First-principles data

V2O2IBr3 [P1]
functional: rVV10
largest on-site spin moment: 0.777 μB

ZrO2 (zirconia) [P42/nmc], +1% uniaxial strain along [100]
functional: GGA-PBEsol
volume per atom: 11.1 Å^3/atom
experimental value: unstrained ZrO2 (P42/nmc): volume 11.13 Å³/atom (diffraction)

PtCd3 [P4/mmm], on the lattice of PtAu3
functional: DFT-LDA
calculated electronic band gap: 0.00 eV

K2BiO3F [I4mm]
functional: GGA-PBEsol
volume per atom: 16.8 Å^3/atom

Sr4NiPtZn2N2 [I4/mmm]
functional: GGA-PBEsol
polycrystalline longitudinal sound velocity: 4.258 km/s
transverse sound velocity vt of the polycrystalline aggregate: 2.329 km/s
θD from the mean sound velocity: 279.6 K

HfTaTi4 [C2/m]
functional: HSE06 hybrid DFT
electronic DOS in a window of about ±0.4 eV centered on the Fermi energy: 0.772 states/eV per atom

CaAg2SiS4 [I-42m]
functional: vdW-DF-C09
remark: doubtful: it relaxed to a cell whose proportions differ from the given one's by over 8%
ΔEf: -0.93 eV per atom

HgYAuGa [F-43m], on the lattice of MgYAuGa
functional: WC
electronic DOS in a window of about ±0.2 eV centered on the Fermi energy: 0.376 states/eV per atom